Computed values

## Sr3Au2O4 (space group No. 12)
r2SCAN results
volume: 17.9 Å3/atom

## NdCrS3 (space group No. 62)
HSE06 results
remark: 4f levels left out
calculated Eg (direct): 1.01 eV

## Bi4Fe2O9 (space group Pc)
r²SCAN+U results
volume: 15.1 Å3/atom

## ZrCoPd2 (space group No. 6)
r2SCAN results
remark: the magnetic order is undecided
magnetization M: 0.33 Bohr magnetons per atom

## Er8Mn7O24 (space group No. 2)
r²SCAN+U results
remark: 4f moments left out
maximum local magnetic moment: 3.34 μB
μ_0M_s: 0.68 T
absolute value of the spin polarization at EF: 100 %
lowest energy among non-FM spin configurations, referenced to FM: 14 meV per magnetic atom

## Ga2MoO5 (space group No. 2)
r2SCAN results
maximum local magnetic moment: 0.92 μB
μ_0M_s: 0.00 T
lowest energy among non-FM spin configurations, referenced to FM: -22 meV per magnetic atom

## Li6MnN4 (space group No. 215)
r2SCAN results
elastic shear modulus: 44 GPa
Young modulus: 110 GPa

## V2O5 (space group No. 14)
r2SCAN results
volume: 13.4 Å3/atom
lab value: V2O5 (Pmmn): volume = 12.91 Å³/atom (diffraction)

## TiCoNi2Sb4 (space group No. 10)
r²SCAN+rVV10 results
heat of formation: -0.25 eV atom⁻¹

## Ca2GaPN4 (space group No. 82)
HSE06 results
calculated band gap Eg: 5.03 eV

## BiPO4(100) surface (space group No. 62)
r2SCAN results
surface formation energy: 0.72 J m⁻²

## ordered CrSeI0.5Br0.5(10-14) surface (space group No. 156)
r²SCAN+rVV10 results
remark: may be polar
surface formation energy: 0.49 J m⁻²

## Ni4Co3V9B18N18Cl32 (space group P3m1)
r2SCAN results
crystal density: 2.76 g/cm³
ΔE vs. competing phases: 20 meV per atom
atomisation energy per atom: 5.12 eV atom⁻¹

## YNiNbO5 (space group No. 55)
r²SCAN+U results
maximum local magnetic moment: 1.66 μB
μ_0M_s: 0.00 T
lowest energy among non-FM spin configurations, referenced to FM: -4 meV per magnetic atom

## WAsO4 (space group P1)
r²SCAN+rVV10 results
heat of formation: -1.87 eV atom⁻¹

## Mn3Rh3Si2B(20-21) surface (space group No. 189)
r2SCAN results
surface formation energy: 1.97 J m⁻²

## Nb3TcO10 (space group I4/mmm)
r2SCAN results
elastic shear modulus: 69 GPa
Young modulus: 182 GPa

## FePtGe2 (space group Pmc21)
r2SCAN results
volume: 15.1 Å3/atom

## GdIBr (space group R3m)
HSE06 results
calculated Eg (direct): 1.49 eV

## Sc5C3As (space group No. 12)
r2SCAN results
volume: 15.5 Å3/atom

## Mg7V5O12 (space group No. 8)
r²SCAN+U results
calculated band gap Eg: 2.25 eV

## Os3Te (space group P63/mmc)
r2SCAN results
heat of formation: 1.04 eV atom⁻¹

## rock-salt TiN (space group Fm-3m)
PBEsol results
magnetization M: 0.00 Bohr magnetons per atom

## Pd5As3 (space group No. 59)
r²SCAN+rVV10 results
magnetization M: 0.00 Bohr magnetons per atom

## CBi2 (space group No. 164)
r²SCAN+rVV10 results
crystal density: 8.68 g/cm³
ΔE vs. competing phases: 42 meV per atom
atomisation energy per atom: 4.23 eV atom⁻¹
total density of states (TDOS) at EF: 0.12 per eV per atom

## magnesite (MgCO3), (10-14)-oriented surface
r2SCAN results
ionization potential: 7.10 eV

## MnCu7Al2Si2 (space group No. 13)
r2SCAN results
elastic shear modulus: 48 GPa
Young modulus: 128 GPa

## Ag2HfTiO5 (space group No. 1)
r2SCAN results
heat of formation: -2.38 eV atom⁻¹

## TlFeO(CO3) (space group No. 14)
r²SCAN+U results
volume: 15.1 Å3/atom

## Si3P4 (space group No. 62)
r²SCAN+rVV10 results
heat of formation: -0.16 eV atom⁻¹

## MgAl2Se4 (space group Pnma)
HSE06 results
calculated Eg (direct): 3.13 eV
calculated Eg^SOC: 3.01 eV

## Fe6NiRh4Ga (space group Pmmm)
r2SCAN results
heat of formation: -0.27 eV atom⁻¹